DFT results

At the hybrid DFT (HSE06) level, TiIr2Al (Fm-3m) shows a V/N of 14.2 Å³/atom.
According to vdW-DF3-opt2, Al2Se2Te (Immm) has a computed band gap of 0.00 eV.
At the HSE12s level, intermetallic Sc2Au3In2 (R-3m) shows a V/N of 21.4 Å³/atom.
According to RPA@r2SCAN, MgHfIrGa (F-43m) has a heat of formation of -0.57 eV per atom.
According to r2SCAN+rVV10, Ga6P2As3Sb (Pmm2) has a computed band gap of 0.73 eV.
According to GFN1-xTB (tight binding), the tin lead silicide SnPbSi6 (P-42m) has a VRH shear modulus G of 28.62 GPa, a polycrystalline Young's modulus (Hill) of 75.87 GPa, an elastic stiffness coefficient c11 of 99.41 GPa, an elastic stiffness coefficient c12 of 57.83 GPa, an elastic stiffness coefficient c13 of 58.07 GPa and an elastic stiffness coefficient c33 of 106.2 GPa.
At the WC level, Ti4SiC2Sb (P-6m2) shows an average DOS within approximately ±0.2 eV of the Fermi level of 0.520 states/eV per atom.
According to DFT-PBEsol, Ra4As3PH4 (R3m) (remark: doubtful) has a static relative permittivity of 16.0.
In experiments on RbScO2 (P63/mmc), a = 3.25, c = 12.79 Å (β, X-ray diffraction). According to DFT (r2SCAN), RbScO2 (P63/mmc) has a unit cell dimension a of 3.259 Å, a lattice parameter c of 12.80 Å, a volumetric mass density of 4.578 g/cc and a mean nearest-neighbour distance of 2.336 Å.
At the DFT-PBEsol level, Ag2ZnSiS2Se2 (Fmm2) (remark: without LO-TO splitting) shows a highest phonon wavenumber at q = 0 (without LO–TO splitting) of 459 cm^-1.
According to SevenNet-0 (machine-learned potential), the beryllium manganese telluride BeMn3Te4 (P3m1) (in the unit cell of BeCd3Te4) (remark: without LO-TO splitting) has a highest phonon wavenumber at q = 0 (without LO–TO splitting) of 412 cm^-1.
At the DFT (r2SCAN) level, Ca2Pd2Ru2SiGe3 (C2) shows an average DOS within approximately ±0.4 eV of the Fermi level of 0.377 states/eV per atom, a highest zone-center phonon frequency of the computed cell of 353.8 cm^-1 and an enthalpy of mixing ΔH_mix from the I-4m2 end members CaPdRuGe2 and CaPdRuSi2 of -1.632 meV/atom.
According to DFT (r2SCAN), intermetallic Nb11Os (Immm) (under an applied pressure of 12 GPa) has an average DOS within approximately ±0.4 eV of the Fermi level of 0.995 states/eV per atom.
At the DFT (LDA) level, Sn2Sb2STe4 (P-3m1) shows a compression modulus of 45 GPa.
Experiment gives Ag2CO3 (P21/m) a volume of 12.57 Å³/atom (diffraction). According to hybrid DFT (HSE06), Ag2CO3 (P2_1/m) has a V/N of 13.6 Å³/atom.
According to DFT-PBEsol, the hafnium molybdenum nitride Hf3MoN4 (I4/mmm) has a compression modulus of 296 GPa.
At the DFT-PBEsol level, Ge2SnS2Se (P3m1) shows a V/N of 21.6 Å³/atom.
According to DFT (LDA), intermetallic HfPd6In (P4/mmm) has a V/N of 15.1 Å³/atom.
At the HSE12 level, Ca2AsPS6 (R3) (-1% biaxial strain parallel to (0001)) shows a computed Eg (direct) of 3.888 eV.
According to SCAN+rVV10, the lithium indium gallium telluride Li2InGaTe4 (I-4) has a heat of formation of -0.68 eV per atom.
At the DFT-PBEsol level, intermetallic Zr2AgAl (P4/mmm) shows a Debye temperature from elastic constants of 334.9 K.
According to hybrid DFT (HSE06), intermetallic AgAl3 (Cmcm) has an average DOS within approximately ±0.2 eV of the Fermi level of 0.293 states/eV per atom.
According to hybrid DFT (HSE06), the magnesium calcium fluoride MgCa2F6 (P-31m) has a computed band gap of 9.05 eV.
At the SCAN level, MgCN2 (P6_3/mmc) shows a computed Eg (direct) of 4.613 eV.